Q: What does PET-OMat-S (machine-learned potential) give for NbTi₃Si₈ (space group Cm)?
A: The E_form is -0.53 eV/atom.

Q: What does BLYP give for NiCoVSi₃ (space group R3m) (remark: doubtful: it includes the strain energy of another functional's geometry)?
A: The E_form is -0.26 eV/atom.

Q: What does DFT (PBEsol) give for Hf₂SrBaO₆ (space group P4/mmm)?
A: The E_form is -3.44 eV/atom.

Task: estimate the DFT (PBE) result for NiCo₃Cu₄ (space group P4/mmm).
Answer: E_form 0.15 eV/atom

Task: estimate the DFT (PBEsol) result for YAl5N6 (space group P2/m).
Answer: E_form -1.29 eV/atom

Task: estimate the r2SCAN meta-GGA result for HfCo6Ge4Si2 (space group P-6m2).
Answer: E_form -0.29 eV/atom

Q: What does LAK give for Zr3Ti3In2C2 (space group P-4m2) (remark: doubtful: it includes the strain energy of another functional's geometry)?
A: The E_form is -0.55 eV/atom.

Q: What does DFT (PBEsol) give for CuInS₂ (space group P3m1)?
A: The E_form is -0.43 eV/atom.
In the lab, CuInS2 (I-42d) shows a formation enthalpy of -222 kJ/mol, or -0.574 eV per atom (give or take 0.034, from 902 to 1,110 K, by Knudsen-cell mass spectrometry).

Q: What does DFT-LDA give for antifluorite OsK₂Br₆?
A: The E_form is -1.17 eV/atom.

Q: What does MACE-MPA-0 (machine-learned potential) give for VSi2C2Sn (space group P3m1)?
A: The E_form is 0.43 eV/atom.

Q: What does PBEsol+D3(BJ) give for CdLi₂SiSe₄ (space group I4̄)?
A: The E_form is -0.76 eV/atom.

Task: estimate the PBE+D3 result for Bi₂Cd₃S₂Cl₈ (space group C2/m) (remark: doubtful: it includes the strain energy of another functional's geometry).
Answer: E_form -0.98 eV/atom

Q: What does DFT (PBE) give for BiHfBaNaO₆ (space group P4₂/mmc)?
A: The E_form is -2.23 eV/atom.

Q: What does PET-OMat-S (machine-learned potential) give for HfZrCN (space group P3m1)?
A: The E_form is -1.27 eV/atom.

Q: What does DFT (PBEsol) give for Cd₃HgS₂Te₂ (space group P3m1)?
A: The E_form is -0.35 eV/atom.

Q: What does DFT-LDA give for InAu (space group P3m1) (remark: doubtful: it includes the strain energy of another functional's geometry)?
A: The E_form is -0.02 eV/atom.
When InAu (phase not stated) is measured, the formation enthalpy is -10.8 kcal/mol (298.15 K).